Pt2Ga3, (0001) film, about 10 Å thick, with Ge for the outermost Ga; PBE; work function: 4.40 eV
zinc sulfide (ZnS), (110) film, about 10 Å thick, with O for the outermost S; HSE06+D3(BJ); theoretical direct gap E_g,dir: 2.497 eV
SnSi5 (010) surface (Imm2), 5.9 Å film, hydrogen-capped; HSE06@PBE; theoretical bandgap: 1.80 eV
ordered Si0.5Ge2.5N4 (Pm), neutral N-site vacancy (site 7 of 8), 28-atom cell, from the pure elements; PBEsol (remark: doubtful); defect formation energy: 4.45 eV
Ta2Se3S (P3m1); PET-OMat-S (machine-learned potential) (remark: doubtful: it includes the strain energy of another functional's geometry); heat of formation: -0.83 eV/atom
chalcopyrite CuGaSe2 (I-42d), (110) surface, 8.0 Å film; LDA; theoretical direct gap E_g,dir: 1.050 eV; vs experiment: bulk CuGaSe2 (chalcopyrite, I-42d): band gap 1.68 eV
ordered GeS0.5Se0.5 (Pmc2_1), sheet, 2 layers; rev-vdW-DF2 (remark: doubtful); ionization potential (IP): 4.77 eV; vs experiment: GeS0.5Se0.5 (alloy, Pnma): ionisation energy 5.6 eV (XPS)
ordered Ta0.5Nb0.5S2 (P-6m2), As incorporated on the S sublattice (next to 3 Ta), 1 in 16; optB88-vdW; electronic density of states near the Fermi level (within about 0.4 eV): 0.622 states/eV per atom
PbCdSSe (R3m); BLYP; directionally averaged hole effective mass (harmonic mean): 0.322 m0
Cs2NiO2 (I4/mmm), Ga incorporated on the Ni sublattice, 1 in 5; LDA; net magnetic moment of the simulation cell (spin only): 7 Bohr magnetons; maximum local spin moment: 1.052 Bohr magnetons
ordered Zr0.5Ti0.5Si (Pmn2_1), Hf incorporated on the Zr sublattice, 12.5% Hf; PBE; length of lattice vector a: 3.724 Å; cell parameter along the b axis: 6.765 Å; c-axis length: 5.180 Å; average distance from the impurity site to the 7 nearest atoms: 2.769 Å; atomic volume change ΔΩ/Ω_0: -0.237 %
AgCuAl (Imm2); LDA; electronic density of states near the Fermi level (within about 0.2 eV): 0.224 states/eV per atom; mean carrier speed at the Fermi energy: 11.01 10⁵ m/s